DFT results

Compound, Symmetry, Case, experimental value, Method, Remark, Result
WTiZnBa3O9(11-20), P3m1, against: InP, -, "band alignment (HSE06, as a correction to r2SCAN)", about 1.4 eV more on a face of like energy, HSE06 CBO vs. InP 1.60 eV
InPtHo, P-62m, -, -, r2SCAN, -, shear modulus G 37 GPa; E 99 GPa
Cu2MgY2(310), P4/mbm, -, -, r2SCAN, -, surface formation energy 1.19 J m-2
V12O29, C2/m, -, -, r2SCAN, -, mass density 3.59 g/cm³; energy above the lowest-energy combination of other phases 28 meV/atom; cohesive energy of the solid 5.85 eV/atom; N(E_F) 0.12 per eV per atom
Bi7Ta3O18, P1, interstitial Mn, -, "r2SCAN, against HSE06's band edges", -, depth of the defect's deepest level from the nearer band edge 1.74 eV
CsCuO, I4/mmm, -, CsCuO (Ama2): volume 25.60 Å³/atom (diffraction), HSE06, -, volume per atom 25.0 Å^3/atom
Sc5Te6, C2/m, -, -, r2SCAN+rVV10, -, elongation of the equilibrium crystal habit 1.01; flatness of the crystal's equilibrium form 1.015; relative area of the most exposed facet family in the Wulff construction 61 %; area-weighted mean surface energy from the Wulff construction 0.53 J m-2; formation energy of a 5 nm nanoparticle -1.286 eV/atom; Wulff crystal sphericity 0.83
monoclinic In2Ge2O7, -, -, -, HSE06, -, heat of formation -1.69 eV/atom
Er4O4S3, Amm2, -, -, r2SCAN, -, volume per atom 16.3 Å^3/atom
BaGe2O5, Cmce, -, -, r2SCAN+rVV10, -, elongation of the equilibrium crystal habit 1.143; flatness of the crystal's equilibrium form 1.84; relative area of the most exposed facet family in the Wulff construction 46 %; area-weighted mean surface energy from the Wulff construction 0.88 J m-2; formation energy of a 5 nm nanoparticle -2.222 eV/atom; Wulff crystal sphericity 0.84
Cd2HgGd(150), Cmcm, -, -, r2SCAN, -, surface formation energy 0.87 J m-2
CrSmO4Cl(001), C2/m, -, -, band alignment in G0W0 (on r2SCAN's bands), 4f levels left out, E_vac − E_VBM at the G0W0 level 9.28 eV
Ga2Ca5N4, Cmce, -, -, r2SCAN, the magnetic order is undecided, net spin moment 0.06 μB/atom
PdMg4Sr, Pmma, -, -, revTPSS, -, net spin moment 0.00 μB/atom
In4SbAs3, P-43m, -, -, PBEsol, -, net spin moment 0.00 μB/atom
CuRbO(110), I4/mmm, -, -, the study of adsorption in HSE06 (starting from r2SCAN's structures), -, adsorption energy E_ads of CO calculated with the HSE06 hybrid functional -1.30 eV